Calculated properties

Ga2Al3P3As2 in #44, on the lattice of Ga2Al3P3Sb2
functional: DD-r²SCANH
calculated smallest direct gap: 2.261 eV

AgBiSBr2 in #63
functional: r²SCANh
calculated smallest direct gap: 1.300 eV

CsClBr6 in #166
functional: DFT-PBEsol
calculated smallest direct gap: 1.367 eV

SrB2PtO6 in #148, +3% biaxial strain in the (11-20) plane, other dimensions held
functional: r²SCAN0
calculated smallest direct gap: 5.053 eV

KRbMg2As2 in #99
functional: DFT-HSE06
calculated smallest direct gap: 1.902 eV

Mg2AgInSe4 in I-42m, -0.75% biaxial strain in the (100) plane
functional: DD-r²SCANH
calculated smallest direct gap: 2.691 eV

InGa2Al3As6 in #156, +3% biaxial strain in the (0001) plane
functional: DFT-HSE06
calculated smallest direct gap: 1.012 eV
energy relative to the unstrained cell: 20.44 meV/atom
mean in-plane stress, positive in tension: 4.361 GPa

Pb3Sn2S2Se3 in #160, -1% biaxial strain in the (11-20) plane
functional: HISS+SOC
calculated smallest direct gap: 0.469 eV
energy relative to the unstrained cell: 1.130 meV/atom
mean in-plane stress, positive in tension: -0.673 GPa

KBeP in #187
functional: GW (G0W0 from r²SCAN)
calculated smallest direct gap: 2.422 eV

N in #71
functional: HSE06+D3(BJ)
calculated smallest direct gap: 9.591 eV
experimental value: N2 (Pa-3): optical gap = 8.5 eV (film, 6 K, VUV absorption)

Y2CN2O2 in P-3m1, -3% biaxial strain in the (0001) plane
functional: DD-RSH-CAM
calculated smallest direct gap: 6.389 eV

MgSiO3 in #72, +2.25% shear strain between [001] and [010]
functional: GW (G0W0 from r²SCAN)
calculated smallest direct gap: 7.781 eV
experimental value: unstrained MgSiO3 (enstatite, Pbca): band gap = 8.8 eV (300 K, normal-incidence specular reflectance)

KLuS2 in #166, on the lattice of KInS2
functional: DFT-HSE06
calculated smallest direct gap: 4.131 eV

BBr3 in #176
functional: PBEsol+D3
calculated smallest direct gap: 3.762 eV

ZnSiPSb in #9, -0.75% biaxial strain in the (001) plane
functional: DFT (LDA)
calculated smallest direct gap: 0.874 eV

CsZnBiBr6 in #149, on the lattice of CsCdBiBr6
functional: DFT-HSE06
calculated smallest direct gap: 4.360 eV